First-principles data

Formula & Symmetry & Case & Functional & Remark & Result & experiment \\
\hline
Cu2MnSnSe2S2 & P-421m & 2 + 2 superlattice & DFT (PBE) & - & formation energy from the elements -0.37 eV atom⁻¹ & - \\
2H-CuScO2 & P63/mmc & - & DFT-LDA & - & directionally averaged hole effective mass (harmonic mean) 2.010 m0 & - \\
orthorhombic Ge1 Hf1 S2 Si1 Zr1 & Pmm2 & (1,1) superlattice & PET-OMat-S (machine-learned potential) & - & formation energy from the elements -1.14 eV atom⁻¹ & - \\
monoclinic S1 Se5 Zn6 & Cm & - & DFT (PBEsol) & - & volume per atom 21.9 Å³ per atom & - \\
tetragonal C1 N1 Nb1 Zr1 & P4/mmm & (1,1) superlattice & DFT-LDA & - & density of states within about 0.4 eV of the Fermi energy 0.351 states/eV per atom & - \\
In1 S1 Sc1 Te2 & - & 2D sheet, 180°-twisted bilayer with S directly above non-interfacial Te & HSEsol & doubtful & electron affinity (EA) 4.69 eV & - \\
HgZnS2 & R3m & - & DFT-LDA & - & volume per atom 21.4 Å³ per atom & - \\
Se2 Sn1 Zn1 & - & 2D sheet, bilayer, parallel stacking, Se over Se & SCAN & - & calculated min. direct gap 0.865 eV & - \\
Ce2 I2 Te1 & - & 2D sheet, two monolayers in the same orientation, iodine above tellurium & DFT (PBEsol) & - & density of states within about 0.2 eV of the Fermi energy 2.840 states/eV per atom; spin polarization around the Fermi energy 81.84 %; maximum local spin moment 1.027 μ_B & - \\
monoclinic Al1 Ga1 In2 N4 & Cm & (1,1) superlattice & DFT (PBE) & - & mass per unit volume 5.886 g/cm³; average nearest-neighbor distance ⟨dNN⟩ 1.993 Å; cell length a 12.37 Å; lattice parameter b 3.360 Å; c-axis lattice parameter 5.869 Å; conventional unit-cell parameter β 117.9 ° & - \\
HfZrTi2Si2Ge2 & Pm & 2 + 2 superlattice & DFT (PBE) & - & calculated energy band gap 0.00 eV & - \\
GaSe & - & sheet, two layers, turned 180°, Se over Se & revPBE+D3(BJ) & - & E_vac − E_VBM 5.52 eV & - \\
trigonal O3 Sc1 Y1 & P-3m1 & (2,2) superlattice & PET-MAD-S 1.6 (machine-learned potential) & - & volume per atom 12.3 Å³ per atom & - \\
trigonal Ga1 In1 P1 Sb1 & P3m1 & - & DFT-LDA & - & formation energy from the elements -0.06 eV atom⁻¹ & - \\
trigonal Cd1 S1 Se1 Te2 Zn3 & P3m1 & (3,3) superlattice & DFT-LDA & - & volume per atom 24.8 Å³ per atom & - \\
trigonal Gd1 O3 Y1 & P3m1 & - & DFT (PBEsol) & - & maximum local spin moment 6.774 μ_B & - \\
Bi1 S3 Sb1 & - & 2D sheet, double layer, interlayer rotation 180°, S–S eclipsed across the interface & DFT-LDA & - & electron affinity (EA) 5.36 eV & - \\
orthorhombic I1 S1 Sb1 & Pnma & - & PBE+D3(BJ) & doubtful & directionally averaged hole effective mass (harmonic mean) 0.587 m0 & - \\
Ag5CuInSn & Pmm2 & 1 + 1 superlattice & DFT-LDA & - & calculated energy band gap 0.00 eV & - \\
orthorhombic Na1 O3 Ta1 & Amm2 & - & PW91 & doubtful: it includes the strain energy of another functional's geometry & formation energy from the elements -2.69 eV atom⁻¹ & Na1 O3 Ta1 (orthorhombic perovskite, Pnma): formation enthalpy = -1378 kJ/mol (powder, 298 K, oxide melt solution calorimetry with thermochemical cycle) \\
orthorhombic Ge1 Ni1 Pd1 Si1 & Pmm2 & - & LDA (VWN) & - & density of states within about 0.4 eV of the Fermi energy 0.316 states/eV per atom & - \\
NaAgAu2O2 & Cmme & 1 + 1 superlattice & DFT (PBE) & doubtful: it includes the strain energy of another functional's geometry & formation energy from the elements -0.39 eV atom⁻¹ & - \\
Ge1 Se2 & - & 2D sheet, bilayer, parallel stacking, Se over Se & PBE+D3(BJ) & - & calculated energy band gap 0.00 eV & - \\
monoclinic Pb2 S2 Se1 Sn2 Te1 & Pm & (1,1) superlattice & mBJ & - & directionally averaged hole effective mass (harmonic mean) 0.155 m0 & - \\